Computed values

Hf₄S₈Te₂Zr (P3m1), arsenic-on-sulfur substitution (site 2 of 8), substitution level 1/24 | SCAN+rVV10 | density of states within about 0.4 eV of the Fermi level: 0.202 states/eV per atom
Hf₃O₁₂Sr₄Ti (P-1), neutral strontium vacancy (8-fold site), supercell size: 40 atoms | GGA-PBEsol (remark: doubtful: the moment doesn't fit the electron count, so bands are partly filled on this k-mesh) | calculated widest gap near the Fermi level: 2.871 eV | calculated gap between filled and empty levels: 0.000 eV
In₂N₃Sc (P-3m1), titanium-on-scandium substitution, substitution level 1/4 | HSE (remark: doubtful) | calculated widest gap near the Fermi level: 1.040 eV
rutile vanadium(IV) oxide (P4₂/mnm) | GGA-PBEsol | density of states within about 0.4 eV of the Fermi level: 0.545 states/eV per atom | spin polarisation near the Fermi level: 68.51 % | largest spin moment on one atom: 0.860 μB
ScCuSe2 (P3m1) | r²SCAN | lattice constant a: 3.916 Å | lattice constant c: 6.298 Å
La₃O₇Ta (P-1), chlorine-on-oxygen substitution (site 6 of 7), substitution level 1/28 | HSE | calculated widest gap near the Fermi level: 3.765 eV | calculated gap between filled and empty levels: 1.592 eV | net spin moment of the cell: 1 μB | largest spin moment on one atom: 0.345 μB [expt.: undoped La3O7Ta (orthorhombic weberite, Cmcm): band gap 4.6 eV]
Nb₂Ru₃Ti (P4/mmm) | GGA-PBEsol | density of states within about 0.4 eV of the Fermi level: 0.895 states/eV per atom
Al₃IrNiRh (P3m1), mercury-on-aluminum substitution (next to 3 Ir, 2 Ni and 3 Rh), substitution level 1/18 | GGA-PBEsol | density of states within about 0.4 eV of the Fermi level: 0.494 states/eV per atom
MgO₄Zn₃ (P2₁/m), nitrogen-on-oxygen substitution (next to 3 Mg and 3 Zn), substitution level 1/16 | mBJ | calculated widest gap near the Fermi level: 2.461 eV | calculated gap between filled and empty levels: 0.000 eV [expt.: Mg0.25Zn0.75O (alloy, wurtzite, P63mc): band gap 3.8 eV (film, 300 K, optical absorption)]
OSiZr₃(100) surface (Cmcm), t_film = 5.2 Å | r²SCAN | surface energy: 1.98 J/m2
Au₂BiY₂(100) surface (P4/mbm), t_film = 3.9 Å | rev-vdW-DF2 | work function: 4.33 eV
LaTaN2O (P21/m) | GGA-PBEsol | bulk modulus: 113 GPa
Co₂GaHf (Fm-3m), neutral hafnium-on-gallium antisite defect, supercell size: 32 atoms | PBEsol+DMFT | largest lasting moment of a d shell in the paramagnet: 0.384 μB | largest instantaneous moment of a d shell: 1.435 μB
Al₂Co₃Mo(110) surface (P4/mmm), t_film = 9.7 Å | rVV10 | work function: 4.85 eV
SrPt2In2 (C2/m), (110) surface, 12.1 Å film | BLYP (remark: doubtful: it includes the strain energy of another functional's geometry) | surface energy: 0.48 J/m2
α-MoB2 (P6/mmm), Zr substituting for Mo, 5.56% Zr | LDA | density of states within about 0.4 eV of the Fermi level: 0.476 states/eV per atom
Al₃As₂P (Pm) | r²SCAN | calculated widest gap near the Fermi level: 1.769 eV | calculated gap between filled and empty levels: 1.769 eV
scandium monotelluride (P6₃/mmc), cadmium-on-scandium substitution, substitution level 1/16 | GGA-PBEsol | density of states within about 0.4 eV of the Fermi level: 0.638 states/eV per atom
Hf₂S₁₀Ti₂Zr (P3m1) | GGA-PBEsol | calculated widest gap near the Fermi level: 0.272 eV | calculated gap between filled and empty levels: 0.272 eV
beta-CuCNS (R3m), In substituting for Cu, 1 in 8 | SCAN+rVV10 | calculated widest gap near the Fermi level: 2.334 eV | calculated gap between filled and empty levels: 2.334 eV [expt.: undoped CuCNS (beta, hexagonal (rhombohedral), R3m): band gap 3.6 eV (powder, UV-visible absorption)]
La6PdIn2 (P-62m) | HISS | calculated band gap: 0.00 eV
Al (I4/mmm), Bi substituting for Al, 1 in 36 | HISS | density of states within about 0.4 eV of the Fermi level: 0.333 states/eV per atom
In₂IrRh (Fm-3m) | GGA-PBEsol | density of states within about 0.4 eV of the Fermi level: 0.509 states/eV per atom
Ir3Ni4 (I4/mmm) | GGA-PBEsol | density of states within about 0.4 eV of the Fermi level: 1.538 states/eV per atom